DFT results

With optB86b-vdW, we obtain for indium monotelluride-II (remark: the same as its TO mode, since it is a metal in this method) an ω<sub>LO</sub>(q → 0) of 86.7 cm^-1.

Calculations on cubic rubidium tetrahydroborate (space group F-43m) with rVV10 yield an elastic tensor component C<sub>33</sub> of 40.7 GPa, an elastic tensor component C<sub>44</sub> of 5.2 GPa and an elastic tensor component C<sub>66</sub> of 5.2 GPa.

Calculations on Ta<sub>4</sub>AlC<sub>3</sub> MAX phase with DFT (PBE) yield a lattice constant a of 3.138 Å and a c of 24.243 Å. Experiment gives it a = 3.08, c = 23.7 Å (MAX phase).

With r2SCAN meta-GGA, we obtain for Heusler Ni<sub>2</sub>HfAl (space group Fm-3m) a lattice constant a of 6.034 Å. As measured, it has a = 6.08 Å.

Calculations on wurtzite-derived beryllium silicon nitride with r2SCAN+D3 yield a lattice constant a of 4.954 Å, a unit-cell parameter b of 5.720 Å and a c of 4.656 Å. In the lab, it shows a = 4.977, b = 5.747, c = 4.674 Å (diffraction, on the paper's own axes).

Calculations on FeB-type hafnium monosilicide with r2SCAN+D3 yield a formation energy of -0.91 eV per atom. In experiments on it, the formation enthalpy is -142.26 kJ/mol, or -0.73719 eV/atom.

Calculations on Cd2SiO4 (space group Fddd) with r2SCAN meta-GGA yield an aggregate shear modulus of 45.5 GPa, a polycrystalline elastic modulus E of 122 GPa, a Poisson coefficient ν in the isotropic approximation of 0.343, an elastic tensor component C<sub>11</sub> of 196 GPa, an elastic tensor component C<sub>12</sub> of 70.1 GPa and an elastic tensor component C<sub>13</sub> of 136 GPa.

With RPBE, we obtain for SrMgSnSe<sub>4</sub> (space group Fdd2) a lattice constant a of 22.525 Å, a unit-cell parameter b of 22.793 Å and a c of 13.734 Å. Experimentally, SrMgSnSe4 (Fdd2) has a = 21.76, b = 21.858, c = 13.406 Å (293 K, diffraction, on the paper's own axes).

With vdW-DF-cx, we obtain for Ti<sub>2</sub>GaN (space group P6<sub>3</sub>/mmc) a cell volume per atom of 12.7 Å^3/atom.

With r2SCAN meta-GGA, we obtain for aluminium chloride (space group C2/m) a formation energy of -1.78 eV per atom. Measurements on AlCl3 (C2/m) find a formation enthalpy of -705.5 kJ/mol (monoclinic, D0_15 type, 298 K).

Calculations on natrotantite (Na<sub>2</sub>Ta<sub>4</sub>O<sub>11</sub>) with optB88-vdW yield a cell volume per atom of 12.2 Å^3/atom. Measurements on it find a volume of 11.92 Å³/atom (293 K, diffraction).

Calculations on BaMnF4 (space group Cmc21) with r2SCAN meta-GGA yield a cohesive energy of 4.99 eV per atom.

Calculations on cristobalite-type boron phosphate (space group I-4) with r2SCANh yield an ε<sub>∞</sub> of 2.49. When it is measured, the electronic permittivity is 2.7 (tetragonal I-4, single crystal, in the basal plane, 300 K, FTIR reflectivity).

With r2SCANh, we obtain for orthorhombic LaScO3 (space group Pnma) a cell volume per atom of 13.3 Å^3/atom. In experiments on it, the volume is 13.31 Å³/atom (diffraction).

Calculations on MnNi (space group P4/mmm) with OFR2 (remark: in its own antiferromagnetic order) yield a magnetization M of 0.00 μB per atom.

With HSE06+D3, we obtain for pyrite-type NiSe2 (space group Pa-3) (remark: D3 may have made this false) a site-resolved spin magnetic moment of Ni of 1.43 μB.